First-principles data

Experiment gives CdSO4 (Pmn21) a volume of 12.12 Å³/atom (diffraction). Within rev-vdW-DF2, alpha-cadmium sulphate (space group Pmn2_1, #31) is found to have a volume of 12.3 Å^3/atom.
Measurements on GdInO3 (P63cm) find a volume of 14.27 Å³/atom (273 K, diffraction). perovskite gadolinium indate was studied in DFT-r2SCAN, where its volume equals 13.2 Å^3/atom.
Experimentally, SnSe (Fm-3m) has a volume of 27.27 Å³/atom (diffraction). orthorhombic SnSe (tin monoselenide) (space group Pnma, #62) was studied in HSE06+D3, where its volume equals 25.2 Å^3/atom.
Zr2PTe2 (space group R-3m) was studied in optB86b-vdW, where its volume equals 24.6 Å^3/atom.
Within DFT-r2SCAN, monoclinic cobalt indium oxide (Co3In2O8) (space group C2/m, #12) is found to have a volume of 10.4 Å^3/atom.
triclinic Ti-Ni compound Ti13Ni2 (space group P-1, #2) was studied in r²SCAN+rVV10, where its volume equals 16.0 Å^3/atom.
Experimentally, InHfAu2 (Fm-3m) has a volume of 17.28 Å³/atom (diffraction). L21 InHfAu2 was studied in DFT-PBEsol, where its volume equals 18.7 Å^3/atom.
Within DFT-r2SCAN, monoclinic scandium molybdenum nitride (Sc3MoN4) (space group P2/c, #13) is found to have a volume of 10.9 Å^3/atom.